DFT results

1. monoclinic Nb2O10TaV [Cm, #8], at 8 gigapascals: PBEsol cell volume per atom 11.7 Å^3/atom
2. rhombohedral Al2In3P5 [R3m, #160]: optPBE-vdW computed direct gap E_g,dir 1.202 eV; vs experiment: Al2In3P5 (alloy, P63mc): band gap 2.23 eV (nanostructure, 300 K, photoluminescence)
3. tetragonal CoCu2Sc [P4/mmm, #123]: HSE06 DOS near E_F (about ±0.2 eV) 0.139 states/eV per atom
4. trigonal Cr2FeO8Sr [P-3m1, #164], ε = +2% along [11-20], all other strain components zero: HSE06 magnetic moment per atom 0.33 Bohr magnetons per atom
5. Ag2SiSeTe2 [Cmc21]: r²SCAN hole effective mass (harmonic mean over directions) 0.586 m_0
6. Cu6SnMoS8 [F-43m]: B3PW91 computed direct gap E_g,dir 2.151 eV
7. tetragonal Pt8Zr [I4/mmm, #139]: PET-MAD-S 1.6 (machine-learned potential) formation energy per atom -0.54 eV per atom
8. tetragonal CSc2SnY [P4/mmm, #123]: r2SCAN-L formation energy per atom -0.81 eV per atom
9. hexagonal Au3Ta [P-6m2, #187]: HSE06 computed band gap 0.00 eV
10. tetragonal Co4GaPt4 [I4/mmm, #139]: r²SCAN magnetic moment per atom 0.96 Bohr magnetons per atom
11. CO [Pnma]: r2SCAN+D3(BJ) effective mass of electrons 1.38 m_0
12. orthorhombic As2CrGa2 [Ibam, #72]: PBEsol magnetic moment per atom 0.38 Bohr magnetons per atom
13. Lu3NbO7 [Pnma], on the lattice of La3NbO7: DD-r2SCANH computed band gap 5.13 eV; vs experiment: unstrained Lu3NbO7 (alloy, Fm-3m): band gap 3.8 eV (absorption edge in optical transmission)
14. HfZr4N5 [I4/mmm], +2.4% biaxial strain in the (001) plane: HSE06 DOS near E_F (about ±0.2 eV) 0.288 states/eV per atom
15. trigonal CrO6RbTe [P312, #149], at 5 gigapascals: r2SCAN+SOC maximum local spin moment 1.134 Bohr magnetons, maximum absolute m_orb over all atomic sites 0.005 Bohr magnetons
16. monoclinic Ag2Cs3KSb2 [Pm, #6]: HSE06 mass density 4.513 g/cm^3, mean nearest-neighbour (NN) spacing 3.272 Å, a 6.902 Å, unit cell dimension b 6.718 Å, c 7.421 Å, β (conventional cell) 106.4 °